{"compound": "CaMnP2O7", "space_group": "P-1", "method": "DFT (r2SCAN)", "magnetic moment per atom [μ_B/atom]": 0.46}
{"compound": "MgCoAu", "space_group": "Amm2", "system": "at 10 GPa", "method": "DFT (r2SCAN)", "magnetic moment per atom [μ_B/atom]": 0.57}
{"compound": "MnFe2PtB2", "space_group": "Cmm2, No. 35", "method": "DFT-PBEsol", "magnetic moment per atom [μ_B/atom]": 0.86}
{"compound": "TlCrRhO4", "space_group": "C2/c, No. 15", "method": "PBE+U", "magnetic moment per atom [μ_B/atom]": 0.00}
{"compound": "rock-salt vanadium nitride", "system": "fixed VO cell", "method": "DFT (LDA)", "magnetic moment per atom [μ_B/atom]": 0.00}
{"compound": "Sm2CrAlO6", "space_group": "P4/mmm", "system": "at 4.5 GPa", "method": "DFT-PBE", "magnetic moment per atom [μ_B/atom]": 1.08}
{"compound": "VTiNbO6", "space_group": "Cm", "system": "+3% biaxial strain in the (001) plane", "method": "DFT-PBE", "magnetic moment per atom [μ_B/atom]": 0.22}
{"compound": "CuFeC2O6", "space_group": "R-3, No. 148", "system": "(0001) in-plane biaxial strain of -1.5%", "method": "DFT (r2SCAN)", "magnetic moment per atom [μ_B/atom]": 0.10}
{"compound": "L10 FeNi", "method": "PW91", "magnetic moment per atom [μ_B/atom]": 1.59, "lab value": "FeNi (alloy, Fm-3m): saturation moment per atom 1.64 μB (magnetic induction)"}
{"compound": "L12 MnPt3", "method": "DFT-PBE", "magnetic moment per atom [μ_B/atom]": 1.07, "lab value": "saturation moment per atom 1.01 μB"}
{"compound": "neodymium oxytelluride", "space_group": "P-3m1, No. 164", "method": "DFT-PBE", "magnetic moment per atom [μ_B/atom]": 1.20}
{"compound": "Fe13Mn3", "space_group": "P4/mmm, No. 123", "method": "DFT-PBE", "magnetic moment per atom [μ_B/atom]": 1.87}
{"compound": "Fe2Ni", "space_group": "P-3m1, No. 164", "method": "WC", "magnetic moment per atom [μ_B/atom]": 1.84}
{"compound": "AgAu2VO4", "space_group": "C2/c, No. 15", "method": "DFT (r2SCAN)", "magnetic moment per atom [μ_B/atom]": 0.00}
{"compound": "VZr", "space_group": "Pm-3m, No. 221", "system": "+2.4% strain along the [001] axis, no transverse cell relaxation", "method": "DFT-PBEsol", "magnetic moment per atom [μ_B/atom]": 0.00}
{"compound": "Fe3Co2Pt", "space_group": "P4/mmm", "system": "-2.25% biaxial strain in the (001) plane", "method": "DFT-PBEsol", "magnetic moment per atom [μ_B/atom]": 1.89}
{"compound": "GdCuAs2", "space_group": "P4/nmm", "method": "PW91+U", "magnetic moment per atom [μ_B/atom]": 1.75}
{"compound": "LiNi2O2F", "space_group": "P4/nmm, No. 129", "method": "PBE+U", "magnetic moment per atom [μ_B/atom]": 0.00}
{"compound": "dhcp Co", "space_group": "P63/mmc", "method": "vdW-DF-cx", "magnetic moment per atom [μ_B/atom]": 1.59, "lab value": "Co (hexagonal): saturation moment per atom 1.715 μB (saturation moment at 0 K)"}
{"compound": "chromium tribromide", "space_group": "R-3, No. 148", "system": "(0001) in-plane biaxial strain of -1%", "method": "vdW-DF-C09", "magnetic moment per atom [μ_B/atom]": 0.75, "lab value": "unstrained CrBr3 (R-3): saturation moment per atom 0.75 μB"}
{"compound": "NaLiFe4O6", "space_group": "P-3m1", "method": "DFT-PBEsol", "magnetic moment per atom [μ_B/atom]": 1.50}
{"compound": "MoTa2VO8", "space_group": "Cm", "system": "-1% biaxial strain in the (001) plane", "method": "DFT (r2SCAN)", "magnetic moment per atom [μ_B/atom]": 0.25}
{"compound": "Cr2Te2P", "system": "sheet", "method": "DFT-PBEsol", "remark": "not the ground state", "magnetic moment per atom [μ_B/atom]": 0.70}
{"compound": "Ba3FeO4F", "space_group": "I4/mcm, No. 140", "method": "DFT (r2SCAN)", "magnetic moment per atom [μ_B/atom]": 0.00}